Compound  Space group  System  Functional  Remark  Result  measured
chalcopyrite CuBS₂  -  tellurium at the copper position, 1 out of 8  DFT (PBEsol)  doubtful  net spin magnetization integrated over the cell 0.330 μB; maximum spin magnetic moment on a single atom 0.084 μB  -
Nb₂In₅  -  thin (100)-oriented layer, ≈10 Å thick, In → Al substitution at the outermost In sites  DFT (r2SCAN)  -  average DOS within approximately ±0.2 eV of the Fermi level 0.722 states/eV per atom  -
Nb₈Rh (110)  I4/mmm, no. 139  thickness t = 20.5 Å  DFT (r2SCAN)  -  average DOS within approximately ±0.2 eV of the Fermi level 0.883 states/eV per atom  -
SrRuNiSi2  I-4m2  -  hybrid DFT (HSE06)  -  computed energy gap 0.00 eV  -
V₂W  Fd3̄m, no. 227  molybdenum at the vanadium position, 1 out of 16  PET-OMat-S (machine-learned potential)  -  energy of substitution 0.56 eV  -
IrSn2  Fm-3m  V substituting for Sn, 1 in 16  PET-OMat-S (machine-learned potential)  -  energy of substitution 0.33 eV  -
h-WO₃  P6/mmm, no. 191  -  DFT (r2SCAN)  -  computed largest energy gap near the Fermi level 0.966 eV; computed energy gap between occupied and unoccupied states 0.966 eV  WO3 (hexagonal, P6/mmm): band gap 2.74 eV (nanostructure, UV-vis diffuse reflectance)
In₂Ga₅As₆Sb  R3m, no. 160  neutral gallium on the indium site (next to 4 As), 42-atom simulation cell, with respect to the elemental phases  DFT (PBEsol)  doubtful: it relaxed to a cell whose proportions differ from the given one's by over 8%  formation enthalpy -0.35 eV  -
TaCo₄Al₃ (100)  I4/mmm, no. 139  thickness t = 4.1 Å  hybrid DFT (HSE06)  doubtful: it includes the strain energy of another functional's geometry  surface formation energy 2.07 J/m^2  -
Ca₂ZnNBi  P4/mmm, no. 123  -  DFT (PBEsol)  -  mean atomic volume 20.1 Å3/atom  -
Cu₈Al  -  thin (100)-oriented layer, thickness ≈ 8 Å, indexed as {110} in the underlying cubic cell, Co substituted for the outermost Cu  DFT (r2SCAN)  -  average DOS within approximately ±0.2 eV of the Fermi level 0.517 states/eV per atom; spin polarization around the Fermi energy -49.71 %; maximum spin magnetic moment on a single atom 2.138 μB  -
ordered In₀.₆Ga₀.₄P₀.₈Sb₀.₂  Cm, no. 8  -  DFT (PBEsol)  -  mean atomic volume 24.8 Å3/atom  -